Calculated properties

We ran PET-MAD-S 1.6 (machine-learned potential) on YIn3 (Fm-3m, No. 225) (at 3 GPa) and found that its V/N is 24.9 Å³/atom. In the lab, YIn3 (Pm-3m) at ambient pressure shows a volume of 24.33 Å³/atom (diffraction). When NbWC (P4/nmm, No. 129) is calculated with DFT-r2SCAN, the V/N is 13.1 Å³/atom. We ran DFT-PBEsol on Ge3N4 (P63/m, No. 176) (at 20 GPa) and found that its V/N is 11.3 Å³/atom. When TaNb (P21/m) is calculated with vdW-DF, the V/N is 18.7 Å³/atom. We ran PET-OMat-S+D3(BJ) (machine-learned potential) on Cu2ZnSnSe4 (I-42m, No. 121) (+1.2% biaxial strain in the (001) plane) and found that its V/N is 23.0 Å³/atom. In the lab, unstrained Cu2ZnSnSe4 (I-42m) shows a volume of 22.93 Å³/atom (diffraction). When bcc Ta is calculated with rSCAN, the V/N is 18.1 Å³/atom. Experimentally, it has a volume of 18.01 Å³/atom (diffraction). We ran PW91 on Be5Hf (P6/mmm, No. 191) and found that its V/N is 10.2 Å³/atom. When NaYAsBr (R3m, No. 160) is calculated with DFT-r2SCAN, the V/N is 27.2 Å³/atom. When GaAlNP (R3m, No. 160) is calculated with DFT-r2SCAN, the V/N is 15.1 Å³/atom. When Sr2Zr2OSe5 (Amm2) (at 3 GPa) is calculated with DFT-PBE, the V/N is 25.0 Å³/atom. When WMoO6 (P4/nmm, No. 129) (+1% biaxial strain in the (110) plane) is calculated with DFT-PBE, the V/N is 14.6 Å³/atom. We ran DFT-PBEsol on PrBi2O4Br (P4/mmm, No. 123) and found that its V/N is 17.4 Å³/atom. In the lab, it shows a volume of 17.89 Å³/atom (diffraction). We ran PET-OMat-S (machine-learned potential) on Ga5AlP6 (P3m1, No. 156) and found that its V/N is 20.9 Å³/atom. We ran DFT-PBE on CaHfPd4P4 (C2/m, No. 12) (+1% uniaxial strain along [010]) and found that its V/N is 16.9 Å³/atom. We ran DFT-PBEsol on tausonite (SrTiO3) (+1.6% uniaxial strain along [111]) and found that its V/N is 11.9 Å³/atom. When unstrained SrTiO3 (Pm-3m) is measured, the volume is 11.85 Å³/atom (diffraction). We ran PW91 on CdZnO2 (Pmc21, No. 26) (+1.5% uniaxial strain along [100]) and found that its V/N is 14.3 Å³/atom. When W4SeTe7 (P3m1, No. 156) (-1% biaxial strain in the (0001) plane) is calculated with rev-vdW-DF2, the V/N is 24.4 Å³/atom. We ran DFT-PBE on V2NbN3 (P-6m2, No. 187) and found that its V/N is 9.5 Å³/atom. We ran DFT-PBEsol on MnFe2Ni (C2/m) (+2% biaxial strain in the (001) plane) (remark: doubtful) and found that its V/N is 10.6 Å³/atom. When T2-MgAl2C2 is calculated with rSCAN, the V/N is 11.3 Å³/atom. In experiments on it, the volume is 11.49 Å³/atom (298 K, diffraction). We ran DFT-PBEsol on LaScTa2O8 (Cm) (+1% uniaxial strain along [100]) and found that its V/N is 13.4 Å³/atom. When B3As2Sb (P3m1, No. 156) (-1.6% uniaxial strain along [0001]) is calculated with DFT-PBEsol, the V/N is 14.9 Å³/atom. When V4CP2 (P-62m, No. 189) (-3% uniaxial strain along [11-20]) is calculated with DFT-PBE, the V/N is 11.7 Å³/atom. When cubic AlP is calculated with DFT-r2SCAN, the V/N is 20.5 Å³/atom. We ran GFN1-xTB (tight binding) on Al4PAs3 (Pmm2, No. 25) (+0.75% biaxial strain in the (001) plane) and found that its V/N is 21.7 Å³/atom. We ran MEAM (force field) on PtNi2 (I4/mmm, No. 139) (remark: doubtful: it relaxed to a cell whose proportions differ from the given one's by over 8%) and found that its V/N is 12.5 Å³/atom. When Zr2Se3Te (Cm) (-1% biaxial strain in the (100) plane) is calculated with DFT (LDA), the V/N is 24.8 Å³/atom. We ran rVV10 on FeTaSe4 (P-6m2, No. 187) (spins ferromagnetic) and found that its V/N is 21.4 Å³/atom. We ran DFT-PBE on CdHgSSe (R3m) (at 1 GPa) and found that its V/N is 28.1 Å³/atom. When FeSb2 (Pnnm, No. 58) is calculated with DFT (LDA), the V/N is 19.0 Å³/atom. Measurements on it find a volume of 20.32 Å³/atom (diffraction). When TaS2 (R-3m, No. 166) is calculated with r2SCAN+rVV10, the V/N is 19.9 Å³/atom. In experiments on TaS2 (Fmm2), the volume is 35.06 Å³/atom (diffraction). We ran DFT (LDA) on In2AlN3 (P3m1) and found that its V/N is 13.3 Å³/atom.